Crystal	Space group	experimental value	Functional	Remark	Result
Cs2RuO4	C2/m	-	r²SCAN+rVV10	-	largest atomic moment 0.79 μB; magnetisation 0.00 T; lead of parallel spins over the best other order -3 meV per magnetic atom
Sr3BiCrTc3O12	R3	-	r²SCAN+U	-	largest atomic moment 2.31 μB; magnetisation 0.00 T
Li3SrMnN3	R-3	-	r2SCAN meta-GGA	-	largest atomic moment 1.70 μB; magnetisation 0.00 T; lead of parallel spins over the best other order -90 meV per magnetic atom
cobalt monoboride (CoB)	I4_1/amd	-	r2SCAN meta-GGA	the magnetic order is undecided	largest atomic moment 0.34 μB; magnetisation 0.23 T; size of the spin polarisation at Fermi level 26 %; lead of parallel spins over the best other order 1.8 meV per magnetic atom
NiMn2SbO6	P1	-	r²SCAN+rVV10	-	largest atomic moment 3.94 μB; magnetisation 0.76 T; lead of parallel spins over the best other order -43 meV per magnetic atom
LiCuFe2S4	Fmm2	-	r2SCAN meta-GGA	-	largest atomic moment 3.38 μB; magnetisation 0.00 T; lead of parallel spins over the best other order -431 meV per magnetic atom
TaMn	R-3m	-	r2SCAN meta-GGA	-	largest atomic moment 2.92 μB; magnetisation 0.11 T; size of the spin polarisation at Fermi level 16 %
LiTl2WCl6	Fm-3m	-	r²SCAN+rVV10	-	largest atomic moment 1.75 μB; magnetisation 0.00 T; lead of parallel spins over the best other order -16 meV per magnetic atom
CoMn2Br6	Pnnm	-	r²SCAN+U	-	largest atomic moment 4.54 μB; magnetisation 0.00 T; lead of parallel spins over the best other order -31 meV per magnetic atom
UNI	P4/nmm	-	r²SCAN+rVV10	the magnetic order is undecided	largest atomic moment 1.61 μB; magnetisation 0.32 T; lead of parallel spins over the best other order 0.0 meV per magnetic atom
Cs2TcI6	Fm-3m	-	r²SCAN+rVV10	-	largest atomic moment 2.37 μB; magnetisation 0.00 T; lead of parallel spins over the best other order -12 meV per magnetic atom
NaCoF3	Pnma	ordered moment = 3.4 μB (for Co, 4.2 K)	r²SCAN+U	-	largest atomic moment 2.64 μB; magnetisation 0.00 T; lead of parallel spins over the best other order -30 meV per magnetic atom
RbNiO2	I-42d	-	r²SCAN+rVV10	-	largest atomic moment 1.63 μB; magnetisation 0.00 T; lead of parallel spins over the best other order -229 meV per magnetic atom
Cr3PtN	Pm-3m	-	DFT (PBEsol)	-	largest atomic moment 1.30 μB; magnetisation 0.19 T; size of the spin polarisation at Fermi level 3 %; lead of parallel spins over the best other order -39 meV per magnetic atom
Fe4Ni4C	I4/mmm	-	r2SCAN meta-GGA	-	largest atomic moment 2.60 μB; magnetisation 1.61 T; size of the spin polarisation at Fermi level 31 %; lead of parallel spins over the best other order 79 meV per magnetic atom
NaFe2O4	P-1	-	r²SCAN+U	-	largest atomic moment 3.99 μB; magnetisation 0.00 T; lead of parallel spins over the best other order -65 meV per magnetic atom
Sr2CuSbO6	I4/m	-	r2SCAN meta-GGA	-	largest atomic moment 0.99 μB; magnetisation 0.00 T; lead of parallel spins over the best other order -57 meV per magnetic atom
Na2MnTeO6	P-31c	-	r2SCAN meta-GGA	-	largest atomic moment 2.49 μB; magnetisation 0.00 T; lead of parallel spins over the best other order -3 meV per magnetic atom
MnOF	I41/a	-	r2SCAN meta-GGA	-	largest atomic moment 3.17 μB; magnetisation 0.00 T; lead of parallel spins over the best other order -56 meV per magnetic atom
SrCaAl	Pnma	-	r2SCAN meta-GGA	-	largest atomic moment 0.16 μB; magnetisation 0.00 T; size of the spin polarisation at Fermi level 0.0 %; lead of parallel spins over the best other order -8 meV per magnetic atom
Na5Fe4O8	P1	-	r2SCAN meta-GGA	-	largest atomic moment 3.55 μB; magnetisation 0.05 T; lead of parallel spins over the best other order -246 meV per magnetic atom
CsMo3O8	P-3m1	-	r²SCAN+U	-	largest atomic moment 1.65 μB; magnetisation 0.00 T; lead of parallel spins over the best other order -10 meV per magnetic atom
UPtGe	Pnma	-	r2SCAN meta-GGA	-	largest atomic moment 2.30 μB; magnetisation 0.00 T; size of the spin polarisation at Fermi level 0.0 %; lead of parallel spins over the best other order -50 meV per magnetic atom
CuCoSCl	I2_12_12_1	-	r2SCAN meta-GGA	-	largest atomic moment 2.25 μB; magnetisation 0.00 T; lead of parallel spins over the best other order -66 meV per magnetic atom
PdCrCl6	C2/m	-	r²SCAN+U+rVV10	the magnetic order is undecided	largest atomic moment 2.75 μB; magnetisation 0.13 T; lead of parallel spins over the best other order 0.0 meV per magnetic atom
CuNiF4	I4_1md	-	r²SCAN+U	-	largest atomic moment 1.73 μB; magnetisation 0.00 T; lead of parallel spins over the best other order -22.2 meV per magnetic atom
Ba2CoO4	P-3m1	Ba2CoO4 (P21/c): ordered moment = 2.69 μB (for Co, at 5 K, by neutron diffraction, on a single crystal)	r²SCAN+U	-	largest atomic moment 2.98 μB; magnetisation 0.00 T; lead of parallel spins over the best other order -15 meV per magnetic atom
MnCo2H3	Cmmm	-	r2SCAN meta-GGA	-	largest atomic moment 2.88 μB; magnetisation 1.76 T; size of the spin polarisation at Fermi level 22 %; lead of parallel spins over the best other order 52 meV per magnetic atom
Gd2ZnSi2H	P4/mbm	-	r2SCAN meta-GGA	-	largest atomic moment 7.02 μB; magnetisation 0.00 T; size of the spin polarisation at Fermi level 0.0 %; lead of parallel spins over the best other order -32.7 meV per magnetic atom
BaV3S6I2	P321	-	r2SCAN meta-GGA	the magnetic order is undecided	largest atomic moment 0.92 μB; magnetisation 0.10 T; lead of parallel spins over the best other order 0.0 meV per magnetic atom
Ba4Cu2HgZnO8	I4/mmm	-	r2SCAN meta-GGA	-	largest atomic moment 0.35 μB; magnetisation 0.00 T; lead of parallel spins over the best other order -27 meV per magnetic atom
Cd2AuGaO4	P-3m1	-	DFT (PBE)	-	largest atomic moment 0.09 μB; magnetisation 0.02 T; size of the spin polarisation at Fermi level 25 %